Compound & Space group & Case & Functional & Remark & Volume [Å³/atom] & measured \\
\hline
wurtzite CdS & P6$_3$mc & - & DFT (LDA) & - & 23.8 & volume = 25.12 Å³/atom (diffraction) \\
alpha-Sn & Fd-3m & - & PET-OMat-S (machine-learned potential) & - & 36.8 & volume = 34.19 Å³/atom (diffraction) \\
Al$_3$Cu & Pm$\bar{3}$m & - & PET-MAD-S 1.6 (machine-learned potential) & - & 14.5 & - \\
Au$_4$O$_4$V & I$\bar{4}$2m & - & PET-OMat-S (machine-learned potential) & - & 15.8 & - \\
O$_8$Ti$_3$V & P$\bar{4}$m2 & +0.8% axial strain in the [001] direction & DFT-PBE & - & 11.6 & - \\
GeO$_8$Si$_3$ & P3 & -2% (11$\bar{2}$0) biaxial strain & DFT-PBEsol & - & 15.7 & - \\
Fe$_6$GePt & P4/mmm & -1.6% axial strain in the [001] direction & DFT-PBE & - & 12.4 & - \\
CoNiAl2 & P4/mmm & at 6 GPa & PET-OMAD-S (machine-learned potential) & - & 11.1 & - \\
CaCu$_3$Zn$_2$ & Cmmm & -1% (010) biaxial strain & PET-MAD-S 1.6 (machine-learned potential) & - & 15.4 & - \\
Al2SbBi & P-4m2 & - & DFT-PBE & - & 31.8 & - \\
epsilon-Ag$_3$Sn & - & - & DFT-PBEsol & - & 18.2 & volume = 18.49 Å³/atom (diffraction) \\
AlAs$_2$CaNa & Pmmm & - & PBE+D4 & - & 28.1 & - \\
zincblende CuI & - & 4 GPa & GFN1-xTB (tight binding) & - & 27.8 & CuI (F-43m) at ambient pressure: volume = 29.08 Å³/atom (diffraction) \\
O$_6$Si$_2$Zr & C222 & 2 GPa & DFT-PBEsol & - & 16.8 & - \\
CuSe & P4/nmm & -1.5% axial strain in the [100] direction & PBE+D3(BJ) & - & 17.9 & unstrained CuSe (P63/mmc): volume = 19.31 Å³/atom (diffraction) \\
CuAu-ordered AlGaN$_2$ & - & -1.5% axial strain in the [001] direction & DFT-PBE & - & 11.1 & - \\
Ni2AuSn & Fm-3m & - & PET-OMat-S (machine-learned potential) & - & 14.8 & - \\
CuAu-type As$_2$GaIn & - & - & DFT (LDA) & - & 24.7 & - \\
zinc-blende BP & F-43m & - & PBE+D3 & - & 11.6 & volume = 11.68 Å³/atom (diffraction) \\
cubic perovskite BaO$_3$Ti & - & 6 GPa & DFT (LDA) & - & 12.0 & BaO3Ti (Pm-3m) at ambient pressure: volume = 13.14 Å³/atom (298 K, diffraction) \\
L12 AuCu$_3$ & Pm$\bar{3}$m & - & AM05 & - & 12.8 & volume = 13.08 Å³/atom (diffraction) \\
CoI$_2$ & P4/mmm & - & DFT (LDA) & not the ground state & 33.6 & - \\
2H-SiC & P63mc & +1.5% biaxial strain in the (0001) plane & DFT-PBE & - & 10.8 & unstrained SiC (P63mc): volume = 10.34 Å³/atom (diffraction) \\
MgZn4O5 & P3m1 & P3m1 order with 10% unlike pairs & rigid-ion Morse (force field) & - & 11.7 & - \\